DFT results

Task: estimate the PBEsol on HSE06 bands + spin-orbit coupling result for GaP (+0.8% biaxial strain in the (001) plane).
Answer: isotropic average of the electron mobility at T = 300 K 443.0 cm²/Vs, mean μ_e in the strained plane at 300 K 595.8 cm²/Vs, μ_e at 300 K (⊥ strained plane) 137.6 cm²/Vs, p-type carrier mobility at 300 K (orientational average) 336.8 cm²/Vs, mean in-plane hole mobility at 300 K (plane of strain) 308.6 cm²/Vs and out-of-plane hole mobility at 300 K (normal to the strain plane) 393.1 cm²/Vs
In experiments on unstrained GaP (F-43m), the electron mobility is 160 cm²/(V s) (low-field). In experiments on unstrained GaP (zincblende, F-43m), the hole mobility is 150 cm²/(V s) (300 K).

Task: estimate the DFT (LDA) result for AlAs (-1.5% uniaxial strain along [110]).
Answer: volume 22.2 Å3/atom
Experimentally, unstrained AlAs (F-43m) has a volume of 22.67 Å³/atom (diffraction).

Task: estimate the DFT-PBEsol result for HGaO2 (Pnnm) (on the lattice of HAlO2).
Answer: effective mass of electrons 0.34 mₑ

Task: estimate the DFT-PBEsol result for AlCuPt (P3m1).
Answer: enthalpy of formation -0.34 eV per atom

Q: What does DFT-r2SCAN give for HfTi2NbN4 (P-6m2) (remark: without LO-TO splitting)?
A: The top zone-centre optical mode is 682 1/cm.

Q: What does DFT-r2SCAN give for TiVSi4 (F222) (remark: without LO-TO splitting)?
A: The top zone-centre optical mode is 471 1/cm.

Q: What does DFT-PBEsol give for half-Heusler PdTiGe (remark: without LO-TO splitting)?
A: The top zone-centre optical mode is 250 1/cm.

Q: What does DFT-PBEsol give for 3R-CaSi2?
A: The lattice constant a is 3.810 angstrom, the c-axis lattice parameter is 15.66 angstrom, the volumetric mass density is 2.435 g cm⁻³, the mean distance to the closest neighbouring atom is 2.622 angstrom and the closest interatomic contact involving calcium is 3.058 angstrom.
In the lab, CaSi2 (R-3m) shows a = 3.825, c = 15.882 Å (3-layer polytype, powder X-ray diffraction). In the lab, CaSi2 (C12, R-3m) shows a density of 2.5 g/cm³.

Task: estimate the DFT-PBEsol result for L12 InPt3 (Pm-3m) (-1.5% biaxial strain in the (001) plane, other dimensions held).
Answer: ρ_0λ within the basal plane 9.053 10⁻¹⁶ Ω m², c-axis resistivity scaling figure of merit (ρ_0λ) 9.701 10⁻¹⁶ Ω m², strain energy per atom 11.64 meV/atom and avg. in-plane stress (+ = tension) -8.196 GPa

Task: estimate the DFT-PBEsol result for In2Sn (Fm-3m).
Answer: volumetric mass density 6.434 g cm⁻³, mean distance to the closest neighbouring atom 3.079 angstrom, lattice constant a 7.111 angstrom and ⟨d⟩ from the Sn site to its 8 NNs 3.079 angstrom

Task: estimate the PET-OMAD-S (machine-learned potential) result for hcp Y (P63/mmc) (remark: without LO-TO splitting).
Answer: top zone-centre optical mode 122 1/cm

Task: estimate the TPSS result for Sc2GaN3 (I4/mmm).
Answer: volume 11.0 Å3/atom

Task: estimate the GLLB-SC result for MgZnSSe (Pmm2).
Answer: effective mass of electrons 0.22 mₑ

Task: estimate the DFT-r2SCAN result for Zr2TaWN2 (P4mm).
Answer: enthalpy of formation -0.54 eV per atom

Q: What does DFT-r2SCAN give for NbTaN (P3m1)?
A: The orientationally averaged ρλ figure of merit is 10.09 10⁻¹⁶ Ω m², the ρ_0λ within the basal plane is 11.50 10⁻¹⁶ Ω m², the c-axis resistivity scaling figure of merit (ρ_0λ) is 8.094 10⁻¹⁶ Ω m², the Poisson's ratio from the Hill-averaged bulk and shear moduli is 0.311, the longitudinal acoustic velocity (polycrystalline average) is 5.994 km s⁻¹ and the transverse elastic wave velocity in the polycrystal is 3.136 km s⁻¹.

Task: estimate the DFT-PBEsol result for CdAs2 (I4122) (at 1 GPa).
Answer: volume 24.1 Å3/atom

Task: estimate the PET-OMAD-S (machine-learned potential) result for SnRhMgLi (F-43m).
Answer: enthalpy of formation -0.56 eV per atom

Q: What does DFT-r2SCAN give for HfSiC2 (P-4m2) (-0.75% biaxial strain in the (001) plane)?
A: The calculated electronic band gap is 0.00 eV.

Task: estimate the DFT-PBEsol result for ordered Nb0.5Ta0.5W (Cmm2).
Answer: bulk modulus 253 GPa

Q: What does PW91 give for In (I4/mmm) (at 1 GPa)?
A: The near-Fermi-level density of states (DOS, window half-width ≈ 0.2 eV) is 0.419 states/eV per atom and the mean Fermi speed is 15.72 10⁵ m/s.

Q: What does PET-OMAD-S (machine-learned potential) give for delafossite CuInO2 (R-3m)?
A: The single-crystal elastic constant C44 is 13.15 GPa, the Poisson's ratio from the Hill-averaged bulk and shear moduli is 0.385, the longitudinal acoustic velocity (polycrystalline average) is 5.246 km s⁻¹, the transverse elastic wave velocity in the polycrystal is 2.268 km s⁻¹ and the Debye temperature from elastic constants is 319.1 K.

Task: estimate the DFT-PBEsol result for WC-type VN (P-6m2).
Answer: mean Fermi speed 2.551 10⁵ m/s, unscreened plasma energy averaged over polarisation directions 1.760 eV, bare in-plane plasma frequency ω_p,ab 1.806 eV, unscreened plasma frequency along c 1.663 eV, orientationally averaged ρλ figure of merit 47.97 10⁻¹⁶ Ω m² and ρ_0λ within the basal plane 44.78 10⁻¹⁶ Ω m²
Experimentally, VN (Fm-3m) has a plasma energy of 6.4 eV (film, 300 nm, spectroscopic ellipsometry) and a plasma energy of 8.04 eV (film, 295 K, Drude-Lorentz fit to published optical spectra).

Q: What does DFT-r2SCAN give for alpha-AlLiO2 (+1.12% shear strain between [0001] and [1-100])?
A: The calculated electronic band gap is 7.43 eV.

Q: What does DFT-PBEsol give for MgAl2O4 spinel (Fd-3m)?
A: The bulk modulus is 190 GPa.
As measured, MgAl2O4 (Fd-3m) has a bulk modulus of 194 GPa (300 K).